Calculated properties

inverse spinel CoFe2O4 (Imma) by DFT-r2SCAN → spin moment of Co 2.51 μB, spin moment of Fe 3.81 μB
B20 MnSi (P213) by rev-vdW-DF2 → energy of formation -0.46 eV/atom; vs experimental value: formation enthalpy -14.48 kcal/mol (298 K)
rhombohedral Sb by AM05 → longitudinal speed of sound 3.44 km/s, transverse speed of sound 2.09 km/s, Debye temperature 211 K; vs experimental value: longitudinal speed of sound 3.14 km/s (298 K), transverse speed of sound 1800 m/s, or 1.8 km/s (295 K), Debye temperature 200 K (rhombohedral, 298 K, calorimetric)
spinel ZnGa2O4 (Fd-3m) by vdW-DF3-opt2 → energy of formation -1.93 eV/atom
Fe3Y (R-3m) by r2SCAN0 → energy of formation 0.03 eV/atom
AlC3Ta4 MAX phase by optB88-vdW (remark: the same as without the splitting, since it is a metal in optB88-vdW) → highest phonon at Γ with LO-TO splitting 702 cm⁻¹
AsK3S11Ta2 (Cc) by AM05 → volume 25.9 Å³/atom; vs experimental value: volume 24.22 Å³/atom (100 K, diffraction)
Pt (Fm-3m) by r2SCAN+D3 → volume 15.1 Å³/atom; vs experimental value: volume 15.08 Å³/atom (diffraction)
orthorhombic FeHoO3 by HSE06+D3 → electronic permittivity 4.97
ZrTe3O8 (Ia-3) by r2SCANh → volume 15.3 Å³/atom; vs experimental value: volume 15.06 Å³/atom (293 K, diffraction)
NiSnZr half-Heusler by HSEsol → volume 18.4 Å³/atom; vs experimental value: volume 19.04 Å³/atom (diffraction)
columbite MnNb2O6 by DFT-PBE (remark: of the electrons alone, at long wavelengths) → refractive index 2.64, birefringence 0.156
rhombohedral I3Sb (R-3), on the r2SCAN+rVV10 structure by GLLB-SC → calculated band gap 3.18 eV; vs experimental value: band gap 2.1 eV (single crystal, 295 K, optical absorption)
antifluorite Na2Te, on the r2SCAN+rVV10 structure by TASK → calculated least direct gap 4.62 eV
alpha-Zr (P6_3/mmc) by r2SCAN0 → bulk modulus 100 GPa; vs experimental value: bulk modulus 94.7 GPa (300 K, isothermal)
avicennite (O3Tl2) by optB88-vdW → energy of formation -0.80 eV/atom; vs experimental value: formation enthalpy -394.6 kJ/mol, or -0.818 eV/atom (298.15 K)
Er (P63/mmc) by rVV10 (remark: 4f moments left out) → net moment 0.00 μB/atom; vs experimental value: saturation moment per atom 9.1 μB
cubic Y2O3 (Ia-3) by revPBE → volume 15.4 Å³/atom; vs experimental value: volume 14.89 Å³/atom (diffraction)
MnPSe3 (R-3) by rev-vdW-DF2 → energy of formation -0.24 eV/atom
P2Pd3S8 (P-3m1) by DFT-r2SCAN → lattice constant a 7.071 Å, lattice constant c 7.313 Å; vs experimental value: a = 6.836, c = 7.239 Å (trigonal, single crystal)
α-O2Se by PET-MAD (a learned potential that was trained on r2SCAN), at its own relaxed structure and not DFT's → energy of formation -0.70 eV/atom; vs experimental value: formation enthalpy -225.35 kJ/mol (298 K)
2H-S2Sn by r2SCAN+rVV10, under hydrostatic pressure → bulk modulus 25 GPa; vs experimental value: bulk modulus 27.9 GPa
B3KO5 (P2_1/c) by BLYP → volume 13.0 Å³/atom
Ni3S4 (Fd-3m) by AM05 → spin moment of Ni 0.00 μB